First-principles data

| formula | space group | case | functional | volume [Å³ per atom] | measured |
|---|---|---|---|---|---|
| zinc oxysulfate (Zn₃O(SO₄)₂) | Cmcm, No. 63 | - | hybrid DFT (HSE06) | 13 | Zn3O(SO4)2 (P21/m): volume 12.29 Å³/atom (diffraction) |
| Y₂Zn₃ | Cmmm, No. 65 | - | DFT (r2SCAN) | 21 | - |
| Ba₂SrTeO₆ | C2/m, No. 12 | - | hybrid DFT (HSE06) | 16 | - |
| GdSb₂O₄I | P4/mmm, No. 123 | - | DFT (r2SCAN) | 18 | - |
| P-gold(I) bromide | - | - | r2SCAN+rVV10 | 27 | volume 28.02 Å³/atom (diffraction) |
| Hf₃MnFe₈ | R3m, No. 160 | - | DFT (r2SCAN) | 14 | - |
| SnGe₄Te₄S | R3m, No. 160 | - | vdW-DF-cx | 26 | - |
| Ti₃MoGa₂ | Cmmm, No. 65 | - | DFT (r2SCAN) | 16 | - |
| Y₂TiN₃ | Immm, No. 71 | - | DFT (PBEsol) | 12 | - |
| wurtzite InN | P63mc | - | hybrid DFT (HSE06) | 15 | volume 15.39 Å³/atom (diffraction) |
| zirconium molybdate (ZrMo₂O₈) | P-3m1, No. 164 | - | DFT (r2SCAN) | 17 | ZrMo2O8 (C2/c): volume 13.00 Å³/atom (diffraction) |
| Ga₃AlP₄ | I-42m, No. 121 | - | hybrid DFT (HSE06) | 20 | - |
| Y₃ThAs₄ | Cmmm, No. 65 | - | r2SCAN+rVV10 | 25 | - |
| InTeSe | C2/m, No. 12 | - | r2SCAN+rVV10 | 33 | - |
| Rb₁₈La₅TiSb₁₂O₃₆ | C2/m, No. 12 | - | hybrid DFT (HSE06) | 21 | - |
| Sr2HgZn2(PO4)2(TeO3)2 | P21/c | - | r2SCAN+rVV10 | 14 | - |
| Cu3PS4 | Pmn21 | no spin | DFT (r2SCAN) | 17 | Cu3PS4 (Pmn21): volume 17.52 Å³/atom (diffraction) |
| CaPdSb | Pnma | - | DFT (r2SCAN) | 23 | - |
| Heusler Ni2MnSb | Fm-3m | - | DFT (r2SCAN) | 14 | volume 13.50 Å³/atom (diffraction) |
| Bi₂AsS₂ | C2/m, No. 12 | - | vdW-DF3-opt2 | 26 | - |
| KGaGe | P63/mmc | - | DFT (r2SCAN) | 28 | - |
| Ti6NiC4 | C2/m | - | DFT (r2SCAN) | 12 | - |
| Sc4HfN5 | I4/mmm | - | DFT (r2SCAN) | 11 | - |
| AgInGeS4 | I-4 | - | r2SCAN+rVV10 | 23 | - |
| Cu₂GeTe₂Se | Imm2, No. 44 | - | r2SCAN+rVV10 | 25 | - |
| Cs₂CaF₄ | I4/mmm, No. 139 | - | DFT (r2SCAN) | 21 | - |
| Sc₄BiS₂ | Pnma, No. 62 | - | DFT (r2SCAN) | 21 | - |
| Pd5Ge2 | C2/c | - | DFT (r2SCAN) | 15 | - |
| LiZrPd₆ | P4/mmm, No. 123 | - | DFT (r2SCAN) | 15 | - |
| WAlSi | P3₂12, No. 153 | - | DFT (LDA) | 14 | - |
| SrBe(PO₄)F | P2₁/c, No. 14 | - | r2SCAN+rVV10 | 12 | - |
| Th3Ni3Sb4 | I-43d | - | HSE06+D3 | 21 | - |